DFT results

* K2Co5O9 in C2/m, no. 12: r2SCAN+U energy of formation -1.26 eV per atom
* florenskyite (TiFeP): r²SCAN energy of formation -0.97 eV per atom
* NaPd2AlO6 in R3: r2SCAN+rVV10 energy of formation -1.38 eV per atom
* FeCoRh2 in Fm-3m, no. 225: r²SCAN energy of formation -0.10 eV per atom
* ScTi2NbZn2 in P4/mmm: GGA-PBE energy of formation -0.18 eV per atom
* CaNiO2 in R-3m, no. 166: r²SCAN energy of formation -2.13 eV per atom
* potassium blue bronze (K3Mo10O30): r2SCAN+rVV10 energy of formation -2.19 eV per atom
* TiPO3F3 in P21/c, no. 14: r2SCAN+rVV10 energy of formation -3.07 eV per atom
* U4Ru6Ir7 in C2/m, no. 12: r²SCAN energy of formation -0.39 eV per atom
* MoRh3 in Pm-3m: r²SCAN energy of formation -0.20 eV per atom
* Eu4As2O in I4/mmm, no. 139: r2SCAN+rVV10 energy of formation -1.90 eV per atom
* antifluorite Mg2Ge in Fm-3m, no. 225: HSEsol energy of formation -0.33 eV per atom [expt.: formation enthalpy = -115 kJ/mol]
* Np2Rh2In in P4/mbm, no. 127: r²SCAN energy of formation -0.69 eV per atom
* Ca7NbSi2N9 in P21/m, no. 11: r²SCAN energy of formation -1.40 eV per atom
* KSrTiOsO6 in F-43m, no. 216: r²SCAN energy of formation -2.46 eV per atom
* BaBi2Ta2O9 in I4/mmm: HSE energy of formation -2.37 eV per atom
* TiMnSb4 in I422, no. 97: r²SCAN energy of formation -0.21 eV per atom
* SrCa3MnO5 in P21/m, no. 11: r2SCAN+U energy of formation -2.93 eV per atom
* Mg3NiN in Pm-3m, no. 221: r²SCAN energy of formation -0.24 eV per atom
* Fe7Co4Si5 in I-42m, no. 121: r²SCAN energy of formation -0.31 eV per atom
* Cd2Co3O8 in R-3m: r²SCAN energy of formation -1.17 eV per atom
* Li4PtCdGe2 in R3m, no. 160: r²SCAN energy of formation -0.48 eV per atom
* MnAs2O5 in P1, no. 1: r2SCAN+U energy of formation -1.60 eV per atom
* TiFe in Cmmm: GGA-PBE energy of formation -0.35 eV per atom [expt.: TiFe (Pm-3m): formation enthalpy = -45 kJ/mol (at 298 K, by solution calorimetry)]